Q: What does HSEsol give for TiBi2O5 (No. 36) (remark: without LO-TO splitting)?
A: The highest zone-center phonon is 902 cm⁻¹.

Task: estimate the r2SCANh result for AlInCu2S4 (No. 82) (remark: without LO-TO splitting).
Answer: highest zone-center phonon 431 cm⁻¹

Task: estimate the r2SCAN+U result for Mn2Te3O8 (C2/c) (remark: without LO-TO splitting).
Answer: highest zone-center phonon 755 cm⁻¹

Task: estimate the DFT-r2SCAN result for AlSiCN (No. 156) (remark: without LO-TO splitting).
Answer: highest zone-center phonon 801 cm⁻¹

Q: What does r2SCANh give for Hf2Ba3O7 (No. 139) (remark: without LO-TO splitting)?
A: The highest zone-center phonon is 682 cm⁻¹.

Task: estimate the r2SCAN+U result for WFe2O6 (No. 60) (remark: without LO-TO splitting).
Answer: highest zone-center phonon 848 cm⁻¹

Task: estimate the r2SCANh result for ZrBi12O20 sillenite (remark: without LO-TO splitting).
Answer: highest zone-center phonon 689 cm⁻¹

Q: What does HSEsol give for SnAl2Te (No. 122) (remark: without LO-TO splitting)?
A: The highest zone-center phonon is 350 cm⁻¹.

Task: estimate the B3LYP result for GaMg2CuS4 (No. 31) (remark: without LO-TO splitting).
Answer: highest zone-center phonon 364 cm⁻¹

Task: estimate the r2SCAN+rVV10 result for sulvanite NbCu3Te4 (No. 215) (remark: without LO-TO splitting).
Answer: highest zone-center phonon 264 cm⁻¹

Task: estimate the DFT-r2SCAN result for RuZnLaSrO6 (No. 7) (remark: without LO-TO splitting).
Answer: highest zone-center phonon 711 cm⁻¹

Task: estimate the DFT-HSE06 result for La2PbTe4 (No. 122) (remark: without LO-TO splitting).
Answer: highest zone-center phonon 126 cm⁻¹

Q: What does r2SCAN+D4 give for Cd3Te2O6Cl2 (No. 12) (remark: without LO-TO splitting)?
A: The highest zone-center phonon is 803 cm⁻¹.

Task: estimate the r2SCAN+rVV10 result for ErLi2NaI6 (No. 5) (remark: without LO-TO splitting).
Answer: highest zone-center phonon 230 cm⁻¹

Q: What does PBE0 give for X2-Sc2SiO5 (remark: without LO-TO splitting)?
A: The highest zone-center phonon is 1025 cm⁻¹.

Q: What does r2SCAN+rVV10 give for HgAg2I4 (No. 111) (remark: without LO-TO splitting)?
A: The highest zone-center phonon is 125 cm⁻¹.

Q: What does PBE0 give for CaSr4O5 (No. 87) (remark: without LO-TO splitting)?
A: The highest zone-center phonon is 379 cm⁻¹.

Task: estimate the r2SCAN+rVV10 result for HgTeI (No. 12) (remark: without LO-TO splitting).
Answer: highest zone-center phonon 170 cm⁻¹

Q: What does DFT-r2SCAN give for Ca2Sb2O7 (No. 74) (remark: without LO-TO splitting)?
A: The highest zone-center phonon is 837 cm⁻¹.

Q: What does r2SCAN0 give for xenotime YPO4 (remark: without LO-TO splitting)?
A: The highest zone-center phonon is 1099 cm⁻¹.
Measurements on YPO4 (I41/amd) find a highest zone-centre phonon of 1056 cm⁻¹ (295 K, micro-Raman).

Q: What does r2SCANh give for Ba2Ge3O8 (No. 12) (remark: without LO-TO splitting)?
A: The highest zone-center phonon is 722 cm⁻¹.

Q: What does HSEsol give for CdMg2Se3 (No. 9) (remark: without LO-TO splitting)?
A: The highest zone-center phonon is 301 cm⁻¹.

Q: What does r2SCAN+U give for Sr4V4O11 (Cmmm) (remark: relaxed again into space group C2/m; without LO-TO splitting)?
A: The highest zone-center phonon is 791 cm⁻¹.

Task: estimate the HSEsol result for CdTe (remark: without LO-TO splitting).
Answer: highest zone-center phonon 144 cm⁻¹
In experiments on it, the highest zone-centre phonon is 141 cm⁻¹ (Raman scattering).

Q: What does DFT-r2SCAN give for NbMg2N3 (No. 36) (remark: without LO-TO splitting)?
A: The highest zone-center phonon is 833 cm⁻¹.

Q: What does r2SCAN0 give for B20 RuGe (No. 198) (remark: without LO-TO splitting)?
A: The highest zone-center phonon is 315 cm⁻¹.

Task: estimate the DFT-HSE06 result for Ta2Ca4O9 (No. 165) (remark: without LO-TO splitting).
Answer: highest zone-center phonon 787 cm⁻¹

Q: What does r2SCAN+U give for LaMo2O6 (P21) (remark: without LO-TO splitting)?
A: The highest zone-center phonon is 721 cm⁻¹.

Q: What does DFT-r2SCAN give for La3O3Se (No. 148) (remark: without LO-TO splitting)?
A: The highest zone-center phonon is 432 cm⁻¹.

Q: What does DFT-HSE06 give for γ-Ca2GeO4 (remark: without LO-TO splitting)?
A: The highest zone-center phonon is 762 cm⁻¹.

Task: estimate the HSEsol result for Rb2Sb4S7 (No. 14) (remark: without LO-TO splitting).
Answer: highest zone-center phonon 360 cm⁻¹

Task: estimate the DFT-r2SCAN result for Ga2Na2GeS6 (No. 43) (remark: without LO-TO splitting).
Answer: highest zone-center phonon 413 cm⁻¹